Computed values

Q: What does DFT-r2SCAN give for B4Fe4Pr in P42/n, tetragonal (remark: 4f moments left out)?
A: The largest atomic moment is 1.85 μB, the magnetisation is 0.00 T, the size of the spin polarisation at Fermi level is 0.00 % and the lead of parallel spins over the best other order is -119 meV per magnetic atom.

Q: What does DFT-r2SCAN give for Mn2NbNi9 in P4/mmm, tetragonal (remark: the magnetic order is undecided)?
A: The largest atomic moment is 3.67 μB, the magnetisation is 0.951 T, the size of the spin polarisation at Fermi level is 18 % and the lead of parallel spins over the best other order is 0.0 meV per magnetic atom.

Q: What does DFT-r2SCAN give for Cu2MoO5 in C2/m, monoclinic?
A: The largest atomic moment is 0.63 μB, the magnetisation is 0.00 T and the lead of parallel spins over the best other order is -13 meV per magnetic atom.

Q: What does DFT-r2SCAN give for triiron silicide in Fm-3m, cubic?
A: The largest atomic moment is 2.65 μB, the magnetisation is 1.718 T, the size of the spin polarisation at Fermi level is 40 % and the lead of parallel spins over the best other order is 80 meV per magnetic atom.
Experimentally, it has an ordered moment of 1.35 μB (DO3 ordered, for Fe, polarized neutron diffraction) and a saturation magnetisation of 1.24 T.